First-principles data

According to r²SCAN+rVV10, LiEuP (No. 194) has a V/N of 20 Å3/atom.
According to r²SCAN, Mg<sub>5</sub>Ir<sub>2</sub>Pt (No. 123) has a V/N of 16 Å3/atom.
According to GGA-PBEsol, Co<sub>3</sub>Sc<sub>2</sub>F<sub>15</sub> (No. 12) has a V/N of 15 Å3/atom.
According to r²SCAN, KBaScH6 (P-6m2) (no spin) has a V/N of 14 Å3/atom.
At the r²SCAN+U level, Li<sub>5</sub>V<sub>3</sub>Te<sub>7</sub>O<sub>30</sub> (No. 1) shows a V/N of 12 Å3/atom.
According to r²SCAN, CaPdF<sub>6</sub> (No. 225) has a V/N of 18 Å3/atom. When CaPdF6 (R-3) is measured, the volume is 14.18 Å³/atom (diffraction).
At the r²SCAN level, Ni<sub>7</sub>B<sub>3</sub> (No. 186) shows a V/N of 9 Å3/atom.
At the r²SCAN level, NiAs-type RhBi shows a V/N of 21 Å3/atom. When RhBi (P63/mmc) is measured, the volume is 20.55 Å³/atom (diffraction).
According to r²SCAN+rVV10, AgPbSF (No. 129) has a V/N of 19 Å3/atom.
According to r²SCAN+rVV10, CsNbCl<sub>6</sub> (No. 216) has a V/N of 32 Å3/atom.
At the r²SCAN level, Li<sub>5</sub>La<sub>2</sub>Ni<sub>2</sub>N<sub>4</sub> (No. 139) shows a V/N of 15 Å3/atom.
According to r²SCAN, RaSrTh<sub>2</sub>O<sub>6</sub> (No. 11) has a V/N of 18 Å3/atom.
At the r²SCAN+rVV10 level, Ca4Sb2Te (I-42d) shows a V/N of 30 Å3/atom.
At the GGA-PBE level, KCuO (No. 63) shows a V/N of 22 Å3/atom. Experimentally, KCuO (I-4m2) has a volume of 19.82 Å³/atom (diffraction).
According to r²SCAN, GdPd<sub>6</sub>Ag (No. 225) has a V/N of 16 Å3/atom.
According to GGA-PBE, LuBiTeO<sub>6</sub> (No. 18) has a V/N of 15 Å3/atom.
At the r²SCAN+U level, Ca<sub>5</sub>Mn<sub>3</sub>O<sub>8</sub> (No. 22) shows a V/N of 13 Å3/atom.
At the r²SCAN level, LiCrMoCl<sub>7</sub> (No. 13) shows a V/N of 27 Å3/atom.
At the r²SCAN+rVV10 level, KPt2ScTe6 (P-31m) shows a V/N of 33 Å3/atom.
According to r²SCAN, BaThF<sub>6</sub> (No. 8) has a V/N of 15 Å3/atom.
According to r²SCAN+rVV10, KNiPO4·H2O (Pmn21) has a V/N of 10 Å3/atom.
At the r²SCAN level, LiTaMoO<sub>6</sub> (No. 113) shows a V/N of 11 Å3/atom.
At the r²SCAN+rVV10 level, CsLiCrO<sub>4</sub> (No. 216) shows a V/N of 20 Å3/atom.
According to r²SCAN+rVV10, SrF<sub>2</sub> (No. 189) has a V/N of 14 Å3/atom. As measured, SrF2 (Fm-3m) has a volume of 15.54 Å³/atom (diffraction).